Simulation summary

- rhombohedral F6 Pb1 Pd1 (R3̄): HSE06 theoretical direct gap Eg^dir 2.80 eV, density ρ 5.44 g/cm3, energy above the lowest-energy combination of other phases 55 meV atom⁻¹
- TlAcTe2 (R-3m): HSEsol magnetic moment 0.0 μ_B/atom
- AlO(OH) (Pmn21): HSE06 theoretical band gap Eg 7.9 eV
- orthorhombic Cu2 O3 Sr1 (Cmmm): r2SCAN shear modulus G 52 GPa, elastic modulus 135 GPa
- hexagonal H1 S1 Sc1 (P6₃/mmc): a fit to the RPA's screening (on r2SCAN's bands) range-separation parameter of the model dielectric function 1.41 Å⁻¹
- KMnCl4 (Aea2): r2SCAN+U (remark: the magnetic order is undecided) maximum on-site magnetic moment 3.75 Bohr magnetons, magnetization 0.25 T, magnetic energy difference ΔE = E_other − EFM (lowest-energy other order) 0.0 meV per magnetic atom
- hexagonal Na1 Nb3 Se6 (P6₃22): r2SCAN+rVV10 maximum on-site magnetic moment 0.33 Bohr magnetons, magnetization 0.00 T, magnitude of the spin polarization at the Fermi level 0.0 %, magnetic energy difference ΔE = E_other − EFM (lowest-energy other order) -6 meV per magnetic atom
- tetragonal Br1 F2 Mo1 (I4₁/amd): r2SCAN+U largest altermagnetic band splitting 0.52 eV, average altermagnetic (AM) splitting of opposite-spin bands 0.092 eV, altermagnetic (AM) stabilisation energy ΔE = min(E_non-AM) − min(EAM) 13.1 meV per magnetic atom
- rhombohedral Ba2 F1 N1 (R3̄m): r2SCAN average volume per atom 23 Å³ per atom
- orthorhombic K2 O3 Rb2 (Cmmm): a learned potential, harmonic, on a structure that the potential relaxed and DFT didn't MLIP-predicted lowest ω_opt(Γ) (< 0 if imaginary) -21 cm-1, highest Γ-point phonon frequency without LO-TO splitting (machine-learning potential) 810 cm-1, lowest phonon frequency at cell-doubling wavevectors from a machine-learning potential (negative if imaginary) -13 cm-1, largest imaginary phonon frequency from a machine-learning potential (given as negative, 0 if none) -21 cm-1, phonon ω_max (MLIP) 811 cm-1
- LiFeAs (I-4m2): r2SCAN density ρ 4.66 g/cm3, energy above the lowest-energy combination of other phases 201 meV atom⁻¹, cohesive energy (E_coh) 3.33 eV atom⁻¹, density of states at the Fermi energy 0.42 per eV per atom
- hexagonal Au1 In1 Y1 (P6̄2m): r2SCAN average volume per atom 23 Å³ per atom; vs expt.: volume 22.24 Å³/atom (diffraction)